| compound | space group | case | expt. | functional | remark | result |
|---|---|---|---|---|---|---|
| Fe2PtNi | P2/m | +0.75% biaxial strain in the (001) plane | - | DFT-PBE | - | magnetic moment 1.61 μ_B/atom |
| FeNi4Pt2 | R-3m | -2.4% biaxial strain in the (0001) plane, other dimensions held | - | DFT-PBE | - | magnetic moment 0.84 μ_B/atom |
| CN3Ti4 | Cmmm | +1.2% uniaxial strain along [001] | - | DFT-PBE | - | density of states N(E) averaged over approximately EF ± 0.2 eV 0.383 states/eV per atom; elastic strain energy 1.901 meV per atom; stress along the uniaxial loading direction (positive for tension) 5.338 GPa |
| Cd3Hg2S4Se | R3m | - | - | DFT-PBE | doubtful: the gap is so narrow that the bands may be crossed or inverted | calculated energy band gap 0.03 eV |
| HfPtS4 | P2/m | - | - | r2SCAN+D3(BJ) | - | mean atomic volume 20.6 Å³/atom |
| GeSi13 | R3m | +2.4% biaxial strain in the (0001) plane | - | PET-OMat-S (machine-learned potential) | - | elastic strain energy 14.62 meV per atom; avg. in-plane stress (+ = tension) 4.512 GPa |
| N2TaV | P3m1 | -1% uniaxial strain along [0001] | - | PET-OMat-S (machine-learned potential) | - | elastic strain energy 1.607 meV per atom; stress along the uniaxial loading direction (positive for tension) -4.787 GPa |
| ordered MoSe0.25Te1.75 | P3m1 | - | - | HSE06@PBE | - | calculated minimum direct energy gap 1.152 eV |
| Ge3Si | P-6m2 | - | - | PBE0 | - | calculated minimum direct energy gap 1.422 eV |
| Cd2SeTe4Zn3 | R3m | at 1.5 GPa | - | DFT-PBEsol | - | mean atomic volume 28.4 Å³/atom |
| As3Ca2GaGd | Pnma | - | - | PBE+U | - | maximum spin magnetic moment on a single atom 7.020 μ_B |
| ordered In0.5Al0.5Sb | P3m1 | - | - | DFT (r2SCAN) | - | calculated energy band gap 0.84 eV |
| cubic perovskite O3PbSn | Pm-3m | at 4 GPa | O3PbSn (Fd-3m) at ambient pressure: band gap 2.8 eV (powder, UV-vis diffuse reflectance) | DFT-PBE | - | calculated energy band gap 1.47 eV |
| Si-III | - | -1% biaxial strain in the (001) plane | unstrained Si (diamond cubic, Fd-3m): highest zone-centre phonon 520 cm⁻¹ (single crystal, micro-Raman) | SCC-DFTB (tight binding) | without LO-TO splitting | ω_max(Γ) 475 cm^-1 |
| ordered MgSe0.4Te0.6 | C2/m | +3.38% shear strain between [100] and [010] | - | DFT-PBE | without LO-TO splitting | ω_max(Γ) 221 cm^-1 |
| PdNb2S6 | - | sheet, -2% biaxial strain in its plane | - | DFT-PBEsol | - | electron work function 5.67 eV |
| Ta6CN2 | P312 | - | - | PET-OMAD-S (machine-learned potential) | - | Hill shear modulus 133.5 GPa; Hill-averaged Young's modulus 342.7 GPa; elastic constant C11 425.9 GPa; elastic constant C12 171.0 GPa; elastic constant C13 188.6 GPa; elastic constant C33 428.6 GPa |
| ErPt5 | P6/mmm | - | - | MACE-MPA-0 (machine-learned potential) | - | mean atomic volume 18.3 Å³/atom |
| rock-salt NaCl | Fm-3m | - | volume 22.19 Å³/atom (diffraction) | DFT-PBE | - | mean atomic volume 23.0 Å³/atom |
| ordered InSe0.5S0.5 | R3m | - | - | PBE+D3(BJ) | - | elastic constant C13 13.28 GPa; elastic constant C33 35.28 GPa; elastic constant C44 10.89 GPa |
| Ga4Na | I4/mmm | -3.6% biaxial strain in the (001) plane, other dimensions held | - | DFT-PBEsol | - | density of states N(E) averaged over approximately EF ± 0.2 eV 0.184 states/eV per atom; elastic strain energy 20.27 meV per atom; avg. in-plane stress (+ = tension) -4.927 GPa |
| Ti3Nb3C2N4 | P3m1 | - | - | MACE-MPA-0 (machine-learned potential) | - | bulk modulus 278 GPa |
| GeN8Si2Sn3 | Pm | -0.75% uniaxial strain along [010] | - | DFT-PBE | doubtful | hole effective mass mh* harmonically averaged over directions 1.537 m0 |
| InN7Sc6 | C2/m | - | - | DFT-PBEsol | - | lowest zone-centre optic mode frequency (negative when imaginary) 122.6 cm^-1 |
| Al3AsP2 | I-4m2 | - | - | DFT-PBEsol | - | calculated energy band gap 1.33 eV |
| cubic O7Pb2Sb2 | - | - | - | SevenNet-0 (machine-learned potential) | - | ΔHf -1.35 eV per atom |
| NbO4V | I-4m2 | +0.5% biaxial strain in the (100) plane | - | DFT (LDA) | - | density of states N(E) averaged over approximately EF ± 0.2 eV 0.621 states/eV per atom; spin polarization P close to the Fermi level 89.24 %; maximum spin magnetic moment on a single atom 1.533 μ_B |
| GeN2Zn | R3m | - | - | DFT-PBE | - | elastic constant C44 67.85 GPa |
| PdSe | F-43m | - | PdSe (P42/mbc): volume 19.50 Å³/atom (153 K, diffraction) | SevenNet-l3i5 (machine-learned potential) | - | mean atomic volume 22.8 Å³/atom |
| Au4Ho3Mn4 | Fmm2 | - | - | DFT-PBE | - | ΔHf -0.19 eV per atom |
| CaBe2Ge2-type As2LaNi2 | - | -2.4% biaxial strain in the (001) plane | - | DFT-PBE | - | strain perpendicular to the (001) plane 2.719 % |
| NbSi4TaTi2 | Pmmm | - | - | DFT-PBEsol | - | calculated energy band gap 0.00 eV |